{"compound": "rhombohedral ordered In0.75Ga0.25P", "space_group": "R3m", "method": "DFT-HSE06", "calculated energy gap [eV]": 1.18, "observed": "In0.75Ga0.25P (P63mc): band gap = 1.6 eV (nanostructure, 10 K, photoluminescence assigned to band-to-band emission)"}
{"compound": "tetragonal Sn5MgO6", "space_group": "P4mm", "method": "PBE+D3(BJ)", "calculated energy gap [eV]": 0.47}
{"compound": "rhombohedral Ti5C2N3", "space_group": "R-3m", "method": "GFN1-xTB (tight binding)", "lowest zone-center optical phonon frequency (negative if imaginary) [cm^-1]": 97.22}
{"compound": "rhombohedral Al2YLaO6", "space_group": "R32", "system": "-1.2% (0001) biaxial strain", "method": "DFT-PBEsol", "remark": "without LO-TO splitting", "highest phonon wavenumber at q = 0 (without LO–TO splitting) [cm^-1]": 779}
{"compound": "MgZn2Se3", "space_group": "Imm2", "system": "+3% uniaxial strain along [001]", "method": "GLLB-SC", "calculated Eg (direct) [eV]": 2.965}
{"compound": "monoclinic Ta3SbN4O4", "space_group": "Cm", "method": "LDA+U", "remark": "doubtful", "average electron effective mass [m₀]": 0.93}
{"compound": "rhombohedral Li16Sb2N8O", "space_group": "R-3", "system": "at 6 GPa", "method": "PET-OMat-S (machine-learned potential)", "cell volume per atom [Å3/atom]": 9.2}
{"compound": "MgGeN2", "space_group": "P3m1", "system": "+1% biaxial strain in the (0001) plane, other dimensions held", "method": "DFT-HSE06", "calculated energy gap [eV]": 1.31, "observed": "MgGeN2 (Pna21): band gap = 4.28 eV (film, optical transmittance)"}
{"compound": "CsHgSe", "space_group": "Cmcm", "method": "MACE-MPA-0 (machine-learned potential)", "remark": "doubtful: it relaxed to a cell whose proportions differ from the given one's by over 8%", "E_form [eV/atom]": -0.52}
{"compound": "wurtzite gallium arsenide", "system": "+2.4% (0001) biaxial strain, out-of-plane dimension fixed", "method": "DFT-r2SCAN", "lowest zone-center optical phonon frequency (negative if imaginary) [cm^-1]": 61.97}
{"compound": "trigonal ordered Ge0.75Si0.25", "space_group": "P3m1", "system": "under uniaxial strain of +3.6% in the [11-20] direction", "method": "PET-OMAD-S (machine-learned potential)", "cell volume per atom [Å3/atom]": 22.4}
{"compound": "β-Si3N4", "space_group": "P63/m", "system": "at 5 GPa", "method": "GFN1-xTB (tight binding)", "cell volume per atom [Å3/atom]": 11.1, "observed": "Si3N4 (P63/m) at ambient pressure: volume = 10.39 Å³/atom (200 K, diffraction)"}
{"compound": "monoclinic CrCsP2Te7", "space_group": "C2", "system": "under uniaxial strain of +2% in the [100] direction", "method": "DFT-PBE", "maximum local spin moment [μ_B]": 2.860, "E(ε) − E(0) [meV/atom]": 1.359, "longitudinal stress in uniaxial tension (+) or compression (−) [GPa]": 0.544}
{"compound": "MgSc2ZrO6", "space_group": "P4/mmm", "method": "SevenNet-0+D3(BJ) (machine-learned potential)", "remark": "without LO-TO splitting", "highest phonon wavenumber at q = 0 (without LO–TO splitting) [cm^-1]": 803}
{"compound": "HfTiSi2O8", "space_group": "Pm", "system": "-2% biaxial strain in the (001) plane", "method": "DFT-PBE", "longest Ti–neighbour distance in the first coordination sphere [Å]": 2.042, "out-of-plane strain ε⊥ for the (001) orientation [%]": 2.011}
{"compound": "cubic Fe2CuSe4", "space_group": "Fd-3m", "method": "SevenNet-l3i5 (machine-learned potential)", "incompressibility [GPa]": 85}
{"compound": "Heusler InFeCo2", "space_group": "Fm-3m", "method": "SevenNet-0 (machine-learned potential)", "E_form [eV/atom]": 0.04}
{"compound": "cubic strontium fluoride", "space_group": "Fm-3m", "method": "DFT-PBEsol", "cell volume per atom [Å3/atom]": 15.9, "observed": "volume = 16.26 Å³/atom (diffraction)"}
{"compound": "Sc2AlN3", "space_group": "I4/mmm", "system": "+1% uniaxial strain along [110]", "method": "SevenNet-0+D3(BJ) (machine-learned potential)", "cell volume per atom [Å3/atom]": 10.4}
{"compound": "rhombohedral ordered In0.25Ga0.75Sb", "space_group": "R3m", "method": "DFT-PBE", "incompressibility [GPa]": 42}
{"compound": "tetragonal MnSrSbF", "space_group": "P4/nmm", "system": "-0.75% (001) biaxial strain", "method": "PET-OMat-S (machine-learned potential)", "remark": "doubtful: it relaxed to a cell whose proportions differ from the given one's by over 8%", "cell volume per atom [Å3/atom]": 24.1}
{"compound": "trigonal ordered In0.5Ga0.5N", "space_group": "P3m1", "system": "under uniaxial strain of +1% in the [11-20] direction", "method": "DFT-PBE", "cell volume per atom [Å3/atom]": 14.0}
{"compound": "orthorhombic TaScLi2", "space_group": "Pmm2", "system": "uniaxial ε_[100] = +1.5%, ε⊥ = 0", "method": "DFT-PBEsol", "average Fermi velocity [10⁵ m/s]": 3.159, "E(ε) − E(0) [meV/atom]": 1.406, "longitudinal stress in uniaxial tension (+) or compression (−) [GPa]": 1.749}
{"compound": "orthorhombic NbTiSi2", "space_group": "Immm", "system": "under uniaxial strain of -3.6% in the [010] direction", "method": "PET-MAD-S 1.6 (machine-learned potential)", "lowest zone-center optical phonon frequency (negative if imaginary) [cm^-1]": 71.76}
{"compound": "tetragonal Ca5OTe4", "space_group": "I4/mmm", "method": "DFT-PBEsol", "average electron effective mass [m₀]": 0.44}
{"compound": "tetragonal ScLiBa2O4", "space_group": "P4/mmm", "method": "DFT-PBEsol", "average electron effective mass [m₀]": 0.51}
{"compound": "ScGaAl2O6", "space_group": "R3", "method": "PW91", "remark": "doubtful", "orientationally averaged effective hole mass (harmonic average) [m₀]": 1.073}
{"compound": "tetragonal YSbO4", "space_group": "I4_1/amd", "method": "DFT-r2SCAN", "average electron effective mass [m₀]": 0.43}
{"compound": "cubic nickel", "space_group": "Im-3m", "method": "WC", "magnetic moment [μB/atom]": 0.57, "observed": "Ni (bcc, Im-3m): saturation moment per atom = 0.52 μB (film, grown on GaAs(100), thickness up to 3.5 nm)"}
{"compound": "TiSeTe", "system": "isolated sheet", "method": "r2SCAN+D3(BJ)-ATM", "remark": "doubtful", "vacuum work function [eV]": 4.93}
{"compound": "monoclinic InB7N6P2", "space_group": "Cm", "system": "at 1.5 GPa", "method": "PBE+D3(BJ)", "cell volume per atom [Å3/atom]": 10.5}
{"compound": "HfAl", "space_group": "P-6m2", "method": "DFT-PBEsol", "ρ_calc [g/cm³]": 8.980, "mean NN distance [Å]": 2.979, "length of lattice vector a [Å]": 3.012, "c-axis length [Å]": 4.837, "average distance from the Al site to its 12 nearest neighbors [Å]": 2.995, "observed": "HfAl (Bf type, Cmcm): density = 8.97 g/cm³ (powder, directly measured density)"}